Simulation summary

HfSSe (#187) by GGA-PBE => computed band gap 0.00 eV
Sr2CrSO6 (#87) by PBE+U => energy of formation -2.28 eV per atom
Zr2N (P42/mnm), +3.6% uniaxial strain along [001] by r²SCAN => volume 16.5 Å³ per atom
PbTiBr6 (#146) by PBE+D3(BJ) (remark: without LO-TO splitting) => top optical phonon 233 cm⁻¹
La2NiAlO6 (#123) by MACE-MPA-0 (machine-learned potential) => volume 11.4 Å³ per atom
FeSi-type OsSi, -1% biaxial strain parallel to (111) by GGA-PBE => volume 13.5 Å³ per atom [lab value: unstrained OsSi (P213): volume 13.22 Å³/atom (diffraction)]
K2TaVO6 (#38) by LDA (remark: doubtful) => hole mass (harmonic mean over directions) 1.588 m_e
TiSiO4 (#164), pressurized to 2 GPa by LDA => mean electron mass 1.17 electron masses
ZrCu3O4 (#10), pressurized to 1.5 GPa by SCAN => largest spin moment on one atom 0.636 μB
CeRuPO (#129), pressurized to 10 GPa by GGA-PBEsol => net moment 0.06 μB per atom [lab value: CeRuPO (tetragonal ZrCuSiAs type, P4/nmm) at ambient pressure: saturation moment per atom 0.1075 μB (single crystal, along c, 2 K, SQUID magnetization)]
hexagonal diamond Si, -1.5% biaxial strain parallel to (0001) by GW (G0W0@LDA) => computed band gap 1.01 eV [lab value: unstrained Si (4-layer polytype, P63/mmc): band gap 1.2 eV (optical transmission)]
B20 CoSi (#198) by GGA-PBE => volume 10.9 Å³ per atom
PtNiSi (F-43m) by SevenNet-0 (machine-learned potential) => lowest optical phonon at the zone centre (negative if imaginary) 187.3 cm⁻¹
Li6O2ClBr (P4/mmm), +1.2% uniaxial strain along [001] by LDA => volume 11.5 Å³ per atom
TiRhAl (P3m1) by GGA-PBE => lowest optical phonon at the zone centre (negative if imaginary) 85.90 cm⁻¹
ZnSnCSe (#24), +1.5% strain applied along the [010] axis by GGA-PBE (remark: doubtful: the gap is so narrow that the bands may be crossed or inverted) => computed smallest direct gap 0.081 eV
ScGa3Al2N6 (#8), +1.5% strain applied along the [100] axis by GGA-PBE => volume 11.9 Å³ per atom
diaspore (HAlO2) (#62) by revPBE (remark: doubtful: it includes the strain energy of another functional's geometry) => energy of formation -2.12 eV per atom [lab value: formation enthalpy -238.4 kcal/mol (diaspore)]
Be2Mo (Fd-3m), at 9 GPa by HSE => computed band gap 0.00 eV
SnReS2Se2 (#10) by GGA-PBEsol => density of states within about 0.2 eV of the Fermi level 0.578 states/eV per atom
WReS2Se2 (#156) by PBE+D3(BJ) => density 8.954 g/cm³, mean distance to the nearest neighbour 2.441 Å, lattice constant a 3.184 Å, lattice constant c 12.51 Å, mean distance from the W site to its 6 nearest neighbours 2.467 Å
PtNi3Si4 (#6), +1.5% biaxial strain parallel to (001) by AM05 => density of states within about 0.2 eV of the Fermi level 0.267 states/eV per atom
LaMg2 (#194) by r²SCAN+D3(BJ) (remark: doubtful: it includes the strain energy of another functional's geometry) => energy of formation -0.13 eV per atom
Zn2AgAl (#216) by GGA-PBE => lowest optical phonon at the zone centre (negative if imaginary) 89.75 cm⁻¹